GW (G₀W₀@HSE06) gives C2H6N10O2 in P-1 (at a pressure of 4.5 GPa) a calculated min. direct gap of 5.891 eV.
MS0 gives Zn3SiS2F6 in P-3m1 a calculated min. direct gap of 4.104 eV.
In experiments on Sc2O3 (cubic, Ia-3) at ambient pressure, the band gap is 6.0 eV. HSE12s gives B-type Sc2O3 (at a pressure of 6 GPa) a calculated min. direct gap of 6.025 eV.
DSH gives BaZrHf2O7 in C2 (using the BaZrTi2O7 cell parameters) a calculated min. direct gap of 6.973 eV.
B1WC gives γ-SeO2 a calculated min. direct gap of 5.136 eV.
M06-SX predicts that AlTaO4 in P2_1/c has a calculated min. direct gap of 6.034 eV.
r2SCAN meta-GGA predicts that ordered BeS0.5Te0.5 in I-42d has a calculated min. direct gap of 2.623 eV.
As measured, Bi2OS2 (P4/nmm) has an optical gap of 0.99 eV (from a Tauc plot that assumes a direct transition, at an unstated temperature, by diffuse reflectance, on a powder). MS2 predicts that Bi2OS2 in P4/nmm has a calculated min. direct gap of 0.966 eV.
HSE06+D3(BJ) gives C6H5ClN2O2 in Pc (at 1.5 GPa) a calculated min. direct gap of 2.312 eV.
HSE06 hybrid DFT gives Na2PdS2 in Cmc2_1 a calculated min. direct gap of 2.657 eV.
CAM-B3LYP+SOC predicts that C12H16CdN2S8 in C2/m has a calculated min. direct gap of 5.241 eV.
GW (G₀W₀@PBE) predicts that Ba2SnTiO6 in Fm-3m has a calculated min. direct gap of 4.880 eV.
HSE06 hybrid DFT predicts that Na2SrCdSb2 in P-4m2 has a calculated min. direct gap of 0.929 eV.
revPBE0 predicts that Lu2Pt2O7 in Fd-3m (-3.6% biaxial strain in the (111) plane) has a calculated min. direct gap of 4.410 eV and a median energy of optical transitions of 8.969 eV.
optB86b-vdW+U gives CuNCO in Cmcm a calculated min. direct gap of 2.409 eV.
r2SCAN+rVV10 gives Ga4PAsSb2 in Amm2 (at a pressure of 1.5 GPa) a calculated min. direct gap of 0.378 eV.
HSE06+D3(BJ) gives C12H6N2O2S2 in P2_1/c (at a pressure of 2 GPa) a calculated min. direct gap of 1.498 eV.
HSE12 predicts that Mg3SSe2 in P3m1 has a calculated min. direct gap of 4.058 eV and a hole effective mass m_h* harmonically averaged over directions of 0.794 m_0.
TPSSh gives BaSrAl4S8 in C222 (+2% (100) biaxial strain, out-of-plane dimension fixed) a calculated min. direct gap of 4.857 eV.
HSEsol predicts that CaAg2SnSe4 in I-42m has a calculated min. direct gap of 1.445 eV.
HSE06+D3(BJ) predicts that SnF2O3S2 in P3_121 has a calculated min. direct gap of 1.312 eV.
r2SCAN meta-GGA predicts that Zn6S3Se2Te in R3m (+4.5% shear strain between [0001] and [1-100]) has a calculated min. direct gap of 0.752 eV.
HISS+SOC predicts that Li2HfF6 in P-31m (at a pressure of 6 GPa) has a calculated min. direct gap of 11.27 eV.
r2SCAN0 predicts that AlSBr in P2_1/m has a calculated min. direct gap of 5.301 eV.